{"compound": "orthorhombic TaW₂", "space_group": "Fmmm", "method": "DFT (LDA)", "electronic DOS in a window of about ±0.2 eV centered on the Fermi energy [states/eV per atom]": 0.442, "Fermi velocity averaged over the Fermi surface [10⁵ m/s]": 8.077}
{"compound": "Co2Ni2SiGe3", "space_group": "Pm", "method": "RPBE", "electronic DOS in a window of about ±0.2 eV centered on the Fermi energy [states/eV per atom]": 0.345}
{"compound": "rhombohedral In₂Al₃P₂As₃", "space_group": "R3m", "method": "DFT-HSE06", "calculated direct gap Eg,dir [eV]": 1.767}
{"compound": "orthorhombic AgMgHBr₂", "space_group": "Pmmm", "method": "MACE-MPA-0 (machine-learned potential)", "cell volume per atom [Å^3/atom]": 20.7}
{"compound": "YTaO4", "space_group": "P-4m2", "experimental value": "YTaO4 (C2/c): optical gap 5.0 eV (single crystal, absorption edge from Tauc plots of polarized transmittance)", "method": "DFT-r2SCAN", "calculated direct gap Eg,dir [eV]": 3.209}
{"compound": "hexagonal silica", "space_group": "P6₄22", "system": "(0001) biaxial strain, ε = -0.8%", "method": "DFT-PBEsol", "strain energy [meV atom⁻¹]": 0.888, "mean in-plane stress σ∥ (positive = tensile) [GPa]": -1.120}
{"compound": "hexagonal Al₃PAs₂", "space_group": "P6₃mc", "method": "PET-OMat-S+D3(BJ) (machine-learned potential)", "VRH shear modulus G [GPa]": 41.44, "Young's modulus E in the Hill approximation [GPa]": 105.6, "single-crystal elastic constant C11 [GPa]": 138.3, "single-crystal elastic constant C12 [GPa]": 55.65, "single-crystal elastic constant C13 [GPa]": 38.03, "single-crystal elastic constant C33 [GPa]": 158.9}
{"compound": "PtHg4", "space_group": "Im-3m", "experimental value": "formation enthalpy -9.1 kcal/mol, or -0.0789 eV/atom", "method": "RPBE", "E_form [eV per atom]": 0.04}
{"compound": "Sn₂SeTe", "system": "freestanding sheet, under an in-plane biaxial strain of +3%", "method": "DFT-r2SCAN", "hole conductivity effective mass (directional harmonic mean) [m_0]": 0.124, "strain energy [meV atom⁻¹]": 15.05, "avg. in-plane σ2D (tension > 0) [N/m]": 1.333}
{"compound": "cubic barium stannate", "system": "(111) biaxial strain, ε = -2%", "method": "DFT-PBEsol", "strain energy [meV atom⁻¹]": 11.82, "mean in-plane stress σ∥ (positive = tensile) [GPa]": -6.757}
{"compound": "trigonal AgGaSeTe", "space_group": "P3m1", "method": "DFT-PBEsol", "cell volume per atom [Å^3/atom]": 22.0}
{"compound": "rhombohedral Cd₃Ni₃B₄O₁₂", "space_group": "R3", "method": "PBE+U", "E_form [eV per atom]": -1.98}